Computed values

Formula & Symmetry & System & Method & Remark & Result & measured \\
\hline
δ-Pd$_{2}$Al$_{3}$ & - & W dopant on an Al site (6-fold site), 1 in every 18 substituted & HSEsol & - & density of states within about 0.4 eV of the Fermi level 0.280 states/eV per atom & - \\
CaRhBi$_{2}$ & P4/nmm & - & r2SCAN & - & formation energy -0.54 eV/atom & - \\
Sr$_{3}$Ir$_{2}$Ga$_{4}$ & C2/m & (010)-oriented surface, 6.7 Å thick film & r2SCAN & - & density of states within about 0.2 eV of the Fermi level 0.476 states/eV per atom & - \\
CaP$_{4}$ & P2$_{1}$/c & (010)-oriented surface, 10.3 Å thick film & vdW-DF3-opt2 & - & calculated band gap 0.81 eV & - \\
Ruddlesden-Popper Sr$_{2}$TiO$_{4}$ & - & - & r2SCAN & - & lattice constant a 3.894 Å; lattice constant c 12.61 Å & a = 3.885, c = 12.59 Å (powder diffraction) \\
Mn4FePtNi4 & P4mm & (110) surface, 4.1 Å film & r2SCAN & - & calculated band gap 0.00 eV & - \\
Ti$_{4}$Nb$_{3}$ & P2$_{1}$/m & neutral missing Ti atom (site 2 of 4), 28-atom host supercell & HSE06 & - & density of states within about 0.4 eV of the Fermi level 0.953 states/eV per atom & - \\
Cu$_{2}$C$_{2}$N$_{2}$SeS & Pm & - & r2SCAN & - & volume 18.2 Å³/atom & - \\
La$_{2}$PtAuZn$_{4}$ & Amm2 & Co dopant on a Pt site, 1 in every 4 substituted & r2SCAN & - & substitution energy 2.47 eV & - \\
InGaS$_{2}$Se & Cm & Br dopant on a S site (next to 1 Ga and 2 In), 1 in every 12 substituted & HSE06 & - & calculated widest gap near the Fermi level 1.071 eV; calculated gap between filled and empty levels 0.000 eV & - \\
Ag8Al & I4/mmm & (001) surface, 8.1 Å film & HISS & doubtful: the k-mesh, or the interpolation on it, may be too coarse & density of states within about 0.2 eV of the Fermi level 0.269 states/eV per atom & - \\
WRuNiSi$_{3}$ & R3m & (11-20)-oriented surface, 5.8 Å thick film & r2SCAN+rVV10 & - & work function 4.72 eV & - \\
PdTe & R3m & neutral missing Pd atom, 30-atom supercell, Te-rich conditions & HSE06 & doubtful: it includes the strain energy of another functional's geometry & formation energy 0.36 eV & - \\
B$_{4}$P$_{3}$As & P3m1 & - & PET-MAD-S 1.6+D3(BJ) (machine-learned potential) & - & formation energy -0.38 eV/atom & - \\
ScZnIn & P6$_{3}$mc & (11-20)-oriented surface, 8.9 Å thick film & PBEsol & - & work function 4.38 eV & - \\
CdHgGeSiP$_{4}$ & I-4 & - & BEEF-vdW & - & electron effective mass 0.08 m_e & - \\
ZrTiN2 & P-3m1 & (10-10) surface, 3.6 Å film & PET-MAD-S 1.6 (machine-learned potential) & - & surface energy 2.87 J/m2 & - \\
TiV4Mo & Cmmm & - & PBEsol & - & volume 13.8 Å³/atom & - \\
SbP & R3m & sheet, 1 monolayer & TASK & doubtful & ionization potential 5.32 eV & - \\
AuSb & Pnma & - & r2SCAN & - & density of states within about 0.4 eV of the Fermi level 0.344 states/eV per atom & - \\
LuTaN$_{2}$O & Fmmm & - & PBEsol & - & calculated band gap 0.73 eV & - \\
NbPt$_{6}$Ni$_{2}$ & C2/m & (100)-oriented surface, 11.0 Å thick film & r2SCAN+rVV10 & - & surface energy 2.32 J/m2 & - \\
Sr2SnGe2 & P4/mbm & - & PBEsol & - & density of states within about 0.4 eV of the Fermi level 0.441 states/eV per atom & - \\
ScAg$_{2}$GaS$_{4}$ & I-4 & Zn dopant on a Ga site, 1 in every 5 substituted & r2SCAN+rVV10 & - & substitution energy 1.25 eV & - \\
YPd$_{2}$Si & Pnma & (100)-oriented surface, 10.9 Å thick film & r2SCAN+SOC & doubtful: it includes the strain energy of another functional's geometry & surface energy 1.74 J/m2 & - \\
K$_{2}$LiGaAs$_{2}$ & Cmce & Zn dopant on a Ga site, 1 in every 4 substituted & HSE06 & doubtful & net spin moment of the cell 0.333 μB; largest spin moment on one atom 0.033 μB & - \\
BeZnS$_{2}$ & Pna2$_{1}$ & - & PBEsol & - & formation energy -0.96 eV/atom & - \\
Mg$_{3}$Sn$_{2}$ZnO$_{6}$ & Pm & N dopant on an O site (next to 1 Mg and 3 Sn), 1 in every 24 substituted & rVV10 & - & lattice constant a 3.755 Å; lattice constant b 4.204 Å; lattice constant c 10.13 Å; mean distance from the doped site to its 4 nearest neighbours 2.201 Å; change in volume per atom 0.054 % & - \\
Ba$_{4}$Ca$_{8}$AlPb$_{3}$ & Cm & - & PBEsol & - & formation energy -0.34 eV/atom & - \\
Y$_{3}$Ag$_{2}$Si$_{4}$ & C2/m & - & PET-OMat-S (machine-learned potential) & without LO-TO splitting & highest zone-center phonon 409 cm-1 & - \\
CoNiCu$_{4}$ & Cm & (010)-oriented surface, 7.4 Å thick film & PBEsol & - & density of states within about 0.2 eV of the Fermi level 0.852 states/eV per atom; spin polarisation near the Fermi level -56.93 %; largest spin moment on one atom 1.773 μB & - \\
cubic Hf$_{3}$N$_{4}$ & I-43d & - & HSE06 & - & calculated widest gap near the Fermi level 1.926 eV; calculated gap between filled and empty levels 1.926 eV & band gap 1.8 eV (at an unstated temperature, by x-ray absorption and emission) \\